Simulation summary

Formula & Symmetry & System & Theory & Result & measured \\
\hline
Ca8Pd6CuAg & Fmm2 & -4.5% biaxial strain in the (100) plane & DFT (PBEsol) & density of states within about 0.4 eV of the Fermi energy 0.406 states/eV per atom; E_strained − E_unstrained 25.81 meV atom⁻¹; average in-plane normal stress (+ tensile, − compressive) -4.029 GPa & - \\
CePd₂Zn₃ & P6/mmm & - & DFT (PBEsol) & density of states within about 0.4 eV of the Fermi energy 1.771 states/eV per atom; DOS spin polarization near EF 44.64 %; largest on-site spin moment 0.668 Bohr magnetons & - \\
W₂AuSe₄ & Fd-3m & - & DFT (PBEsol) & density of states within about 0.4 eV of the Fermi energy 1.013 states/eV per atom; C11 111.7 GPa; C12 112.0 GPa; C44 -3.69 GPa & - \\
UIr & P2₁/c & +4.5% strain applied along the [010] axis & DFT (LDA) & density of states within about 0.4 eV of the Fermi energy 2.633 states/eV per atom; DOS spin polarization near EF 33.02 %; largest on-site spin moment 1.140 Bohr magnetons & unstrained UIr (P21/c): ordered moment 0.6 μB (for U) \\